At the r2SCAN+rVV10 level, rhombohedral Hg3In2Se6 (No. 146) shows a bulk modulus B of 34 GPa.

At the r²SCAN level, V2NiAs3 (C2/m) shows a bulk modulus B of 113 GPa.

At the r²SCAN level, hexagonal MgBe2 (No. 191) shows a bulk modulus B of 75 GPa.

According to r²SCAN, Sr2BeSi2O7 (P-421m) has a bulk modulus B of 113 GPa.

At the r²SCAN level, AgCu2PS4 (I-4) shows a bulk modulus B of 77 GPa.

According to r2SCAN+rVV10, monoclinic CuCd2InSe4 (No. 8) has a bulk modulus B of 56 GPa.

According to r2SCAN+rVV10, trigonal SrZn2Sb2 (No. 164) has a bulk modulus B of 50 GPa.

According to r²SCAN, Sc4As3S (Cmmm) has a bulk modulus B of 95 GPa.

Experimentally, Sr3Ir2O7 (I4/mmm) has a bulk modulus of 157 GPa (298 K, synchrotron powder XRD in diamond anvil cell). According to r²SCAN, monoclinic Sr3Ir2O7 (No. 13) has a bulk modulus B of 153 GPa.

According to r²SCAN, spinel MgRh2O4 (No. 227) has a bulk modulus B of 188 GPa.

At the r²SCAN level, Sc5Se5S (C2/m) shows a bulk modulus B of 77 GPa.

At the r2SCAN+U+rVV10 level, orthorhombic VOCl (vanadium oxymonochloride) (No. 59) shows a bulk modulus B of 45 GPa.

According to r²SCAN, samarium cobaltate perovskite has a bulk modulus B of 209 GPa.

At the r2SCAN+rVV10 level, rhombohedral ThNF (thorium nitride fluoride) (No. 166) shows a bulk modulus B of 154 GPa.

At the PBEsol level, MgTiIn2 (P4/mmm) shows a bulk modulus B of 79 GPa.

At the r2SCAN+U level, Ga2V4O11 (P-1) shows a bulk modulus B of 209 GPa.